the NaCl-type ThN (100) surface was studied in r2SCAN+rVV10, where its electron work function equals 2.5 eV. Experimentally, ThN (Fm-3m) has a work function of 3.1 eV.

Li2MgGeO4 (Pc) was studied in a hybrid's calculation of manganese's light (HSE06 ΔSCF on r2SCAN+U's structure, scaled to measurement), where its photon energy of Mn(II) emission equals 2.27 eV.

BaGaSiH (P3m1) was studied in HSE06, where its calculated direct gap Eg^dir equals 1.53 eV.

Within r2SCAN+rVV10, Li2Ce4N4S3 (R-3m) is found to have a net spin moment of 0.0 μ_B/atom.

Within PBE, CsPtSn4 (I4/mcm) is found to have a volume of 33 A^3/atom.

Within r2SCAN+rVV10, TaSeS (R3m) is found to have a mass per unit volume of 7.74 g/cc and a density of states at the Fermi energy of 0.523 per eV per atom.

Within r2SCAN, hydrogen at an interstitial site (H(i)) in DyCoGa5 (P4/mmm) (remark: 4f moments left out) is found to have an interstitial hydrogen binding energy of -0.63 eV, a ΔV on adding one H atom of 4.6 Å^3 and a change in the cell's net magnetic moment due to a single hydrogen interstitial of 0.00 Bohr magnetons.

Fe2PdAs2Se4 (P21/c) was studied in r2SCAN+rVV10, where its ΔEf equals -0.2 eV atom⁻¹.

Within PBE, MgBeSi (P63/mmc) is found to have a ΔEf of 0.0 eV atom⁻¹.

BiScO3 (R-3) was studied in HSE06, where its calculated direct gap Eg^dir equals 4.60 eV.

Within r2SCAN (on a learned potential's structures, which DFT didn't relax again where its forces were small, with any size correction from that potential's own relaxations), Ca4Al6O13 (I-43m) is found to have a migration energy of interstitial copper of 1.58 eV.

Within r2SCAN, CH3|Si4|CH3 with 5.5×10¹² electrons per cm² is found to have a band gap change due to the Stark effect of -41 meV, a gate voltage Vg of 2.18 V and a capacitance-equivalent oxide thickness of 1.80 nm.